DFT results

When BiSbSe3 (C2/m) is calculated with rVV10, the volume is 29.2 Å³/atom.

When Ba$_{2}$OTe (#156) (under 4.5 GPa pressure) is calculated with PBEsol+D3, the volume is 32.5 Å³/atom. In the lab, Ba2OTe (P4/nmm) at ambient pressure shows a volume of 31.49 Å³/atom (200 K, diffraction).